DFT results

CoCuAuNi2 (space group P4mm), +0.8% biaxial strain in the (001) plane by HSE (remark: doubtful) => average volume per atom 13.3 Å3/atom
COSe (space group R3m, No. 160), at the lattice parameters of COS by TASK => harmonic mean of the directional hole effective masses 2.745 m0
Pd6NiAg (space group P4/mmm) by MACE-MPA-0 (machine-learned potential) => Voigt–Reuss–Hill shear modulus 46.65 GPa, E_Hill 125.9 GPa, second-order elastic constant C11 170.0 GPa, second-order elastic constant C12 125.3 GPa, second-order elastic constant C13 123.6 GPa, second-order elastic constant C33 173.2 GPa
nitrogen (N) (space group C2/m, No. 12), P = 1.5 GPa by r²SCAN+D3(BJ) => average volume per atom 16.3 Å3/atom
β-V2O5 (space group P21/m), +3% uniaxial strain along [010], other dimensions held by HSE06+D3(BJ) => theoretical minimum direct energy gap 3.066 eV [expt.: unstrained V2O5 (Pmmn): smallest direct gap = 2.3 eV (powder, diffuse reflectance)]
TiVPd₄ (space group C2/m, No. 12) by AM05 (remark: doubtful: it includes the strain energy of another functional's geometry) => E_form -0.46 eV atom⁻¹
Co₃Ga (space group Cmcm, No. 63) by GGA-PBEsol => E_form -0.11 eV atom⁻¹
Ga₃Al₄As₆Sb (space group Imm2, No. 44) by PET-MAD-S 1.6 (machine-learned potential) => bulk elastic modulus 64 GPa
CrGeF₄ (space group C2/c, No. 15) by PET-OMat-S (machine-learned potential) (remark: not the ground state) => average volume per atom 14.6 Å3/atom
Sr₂CaSnO (space group P4/mmm, No. 123) by r²SCAN => theoretical density 4.510 g/cm³, mean nearest-neighbour distance 2.718 Å, a 5.115 Å, lattice constant c 4.925 Å, mean distance d_avg of the 2 nearest atoms from the Ca site 2.463 Å
Na₄WO₅ (space group I4, No. 79) by HSE => a 7.123 Å, lattice constant c 5.033 Å, theoretical density 4.627 g/cm³, mean nearest-neighbour distance 2.023 Å
Li2RhGa (space group F-43m), +2.4% biaxial strain in the (001) plane by r²SCAN (remark: without LO-TO splitting) => highest-frequency Γ mode without LO–TO splitting 428 1/cm
CS2 (space group Cmce) by PBEsol+D3 => theoretical minimum direct energy gap 3.415 eV
Sr4PbSnS6 (space group C2/m) by DFT-LDA => average volume per atom 25.4 Å3/atom
MgBeSi₂As₄ (space group I4̄, No. 82), -2% (001) biaxial strain by r²SCAN => average volume per atom 20.7 Å3/atom
TaMo₃Se₆Te₂ (space group P3m1, No. 156) by HSE06+D3(BJ) => DOS within ~0.4 eV of E_F 0.141 states/eV per atom, DOS spin polarization near E_F -2.60 %, largest atomic spin magnetic moment 0.420 μ_B
Tl₂SeCl₄Br₂ (space group I4/mmm, No. 139), +3% (001) biaxial strain by DSH => theoretical minimum direct energy gap 3.974 eV
Hf₂Ti₄NiSb (space group Pm, No. 6), +1.6% (100) biaxial strain by HSE => average volume per atom 18.0 Å3/atom
FeBiO₄ (space group I4₁/a, No. 88) by HSE (remark: doubtful) => theoretical bandgap energy 1.08 eV
NaAgTlAlS₄ (space group I4̄, No. 82), at the lattice parameters of CuAgTlAlS₄ by WC => theoretical minimum direct energy gap 1.618 eV
molybdenum tetraboride (MoB₄) (space group Immm, No. 71) by GGA-PBEsol => Debye temperature from elastic constants 1091 K
scheelite-type NaO₄I by DFT-LDA => average volume per atom 13.0 Å3/atom [expt.: volume = 14.18 Å³/atom (diffraction)]
B₅N₃As₂ (space group Cm, No. 8), -1% (001) biaxial strain by r²SCAN => strain-induced change in total energy 3.099 meV per atom, average in-plane normal stress (+ tensile, − compressive) -5.461 GPa
CsNa₂TaSe₃S (space group Cm, No. 8) by r²SCAN => average volume per atom 32.2 Å3/atom